Calculated properties

We ran MACE-MPA-0 (machine-learned potential) on ordered W0.75Mo0.25HfSi2 in Pm, No. 6 (remark: doubtful: it relaxed to a cell whose proportions differ from the given one's by over 8%) and found that its G_H is 68.79 GPa, its VRH-averaged elastic modulus E is 183.7 GPa, its Poisson's ratio (Hill) is 0.336, its longitudinal wave velocity of the polycrystalline aggregate is 5.137 km s⁻¹, its S-wave velocity of the polycrystalline material is 2.556 km s⁻¹ and its Debye temperature (elastic) is 341.5 K. We ran GFN1-xTB (tight binding) on ordered In0.2Ga0.8P in R3m, No. 160 and found that its G_H is 36.85 GPa, its VRH-averaged elastic modulus E is 94.19 GPa, its elastic stiffness c11 is 123.2 GPa, its elastic stiffness c12 is 45.33 GPa, its elastic stiffness c13 is 39.63 GPa and its elastic stiffness c33 is 141.5 GPa. We ran r2SCAN on In2GaAsSb2 in P3m1 (remark: doubtful: the k-mesh, or the interpolation on it, may be too coarse) and found that its G_H is 18.83 GPa, its VRH-averaged elastic modulus E is 50.22 GPa, its elastic stiffness c11 is 73.81 GPa, its elastic stiffness c12 is 48.57 GPa, its Poisson's ratio (Hill) is 0.333 and its empirical Vickers hardness estimate is 2.844 GPa. We ran rigid-ion Morse (force field) on the strontium tin titanium oxide Sr2SnTiO6 in P4/mmm, No. 123 and found that its G_H is 94.50 GPa, its VRH-averaged elastic modulus E is 237.3 GPa, its elastic stiffness c11 is 297.2 GPa, its elastic stiffness c12 is 84.85 GPa, its elastic stiffness c13 is 105.3 GPa and its elastic stiffness c33 is 270.0 GPa. We ran PET-OMat-S+D3(BJ) (machine-learned potential) on the titanium nickel aluminum phosphide Ti2Ni2AlP in R3m, No. 160 and found that its G_H is 85.81 GPa, its VRH-averaged elastic modulus E is 215.9 GPa, its elastic stiffness c11 is 260.0 GPa, its elastic stiffness c12 is 95.97 GPa, its elastic stiffness c13 is 88.70 GPa and its elastic stiffness c33 is 273.0 GPa. We ran SevenNet-l3i5 (machine-learned potential) on ordered Hg0.5Zn0.5O in P3m1, No. 156 and found that its G_H is 22.28 GPa, its VRH-averaged elastic modulus E is 62.07 GPa, its elastic stiffness c11 is 114.1 GPa, its elastic stiffness c12 is 73.80 GPa, its elastic stiffness c13 is 81.08 GPa and its elastic stiffness c33 is 200.4 GPa. When SnPbO2S in P4/mmm, No. 123 is calculated with SevenNet-0 (machine-learned potential), the G_H is 50.87 GPa, the VRH-averaged elastic modulus E is 129.2 GPa, the elastic stiffness c11 is 202.8 GPa, the elastic stiffness c12 is 84.86 GPa, the elastic stiffness c13 is 33.37 GPa and the elastic stiffness c33 is 155.2 GPa. We ran PBEsol on Ca2PCl in P3m1, No. 156 and found that its G_H is 9.67 GPa, its VRH-averaged elastic modulus E is 26.79 GPa, its elastic stiffness c11 is 67.52 GPa, its elastic stiffness c12 is 22.50 GPa and its elastic stiffness c13 is 24.56 GPa. We ran CHGNet 0.3.0 (machine-learned potential) on BiRuFe2O6 in R3 and found that its G_H is 29.01 GPa, its VRH-averaged elastic modulus E is 79.14 GPa, its elastic stiffness c11 is 171.3 GPa, its elastic stiffness c12 is 105.1 GPa, its elastic stiffness c13 is 75.52 GPa and its elastic stiffness c33 is 91.84 GPa. When half-Heusler BiPtDy is calculated with MACE-MPA-0 (machine-learned potential), the G_H is 35.78 GPa, the VRH-averaged elastic modulus E is 95.14 GPa, the elastic stiffness c11 is 150.0 GPa, the elastic stiffness c12 is 64.57 GPa, the elastic stiffness c44 is 31.79 GPa and the Poisson's ratio (Hill) is 0.330. When CsCl-type AlCo (using the CoFe cell parameters) is calculated with EAM (force field), the G_H is 70.92 GPa, the VRH-averaged elastic modulus E is 195.4 GPa, the elastic stiffness c11 is 299.3 GPa, the elastic stiffness c12 is 249.9 GPa, the elastic stiffness c44 is 138.7 GPa and the Poisson's ratio (Hill) is 0.378. In the lab, unstrained AlCo (B2, Pm-3m) shows a Young's modulus of 294 GPa. When the Fe-Mn-Ni compound FeMn2Ni3 in P4mm, No. 99 is calculated with MACE-MPA-0 (machine-learned potential), the G_H is 84.69 GPa, the VRH-averaged elastic modulus E is 209.8 GPa, the elastic stiffness c11 is 264.4 GPa, the elastic stiffness c12 is 15.14 GPa, the elastic stiffness c13 is 107.4 GPa and the elastic stiffness c33 is 224.1 GPa. We ran r2SCAN on the aluminum nitride AlN and found that its G_H is 134.0 GPa, its VRH-averaged elastic modulus E is 332.2 GPa, its elastic stiffness c11 is 412.4 GPa, its elastic stiffness c12 is 139.8 GPa and its elastic stiffness c13 is 105.8 GPa. When it is measured, the shear modulus is 130 GPa (polycrystal, ultrasonic), the Young's modulus is 345 GPa (hexagonal), the C11 is 410.5 GPa (single crystal, 300 K), the C12 is 140 GPa (wurtzite, 300 K) and the C13 is 99 GPa (wurtzite, 298 K). We ran SevenNet-0 (machine-learned potential) on K2AgCoF6 in Fm-3m and found that its G_H is 9.71 GPa, its VRH-averaged elastic modulus E is 27.06 GPa, its elastic stiffness c11 is 70.06 GPa, its elastic stiffness c12 is 28.15 GPa and its elastic stiffness c44 is 5.47 GPa. We ran SevenNet-l3i5 (machine-learned potential) on the Th-Pd-Sn compound ThPdSn in F-43m, No. 216 and found that its G_H is 26.09 GPa, its VRH-averaged elastic modulus E is 71.41 GPa, its elastic stiffness c11 is 137.0 GPa, its elastic stiffness c12 is 67.03 GPa, its elastic stiffness c44 is 21.42 GPa and its Poisson's ratio (Hill) is 0.368. When the Ru-Al compound RuAl2 in I4/mmm, No. 139 is calculated with r2SCAN, the G_H is 136.9 GPa, the VRH-averaged elastic modulus E is 329.4 GPa, the elastic stiffness c11 is 326.4 GPa, the elastic stiffness c12 is 116.3 GPa, the elastic stiffness c13 is 119.2 GPa and the elastic stiffness c33 is 301.2 GPa.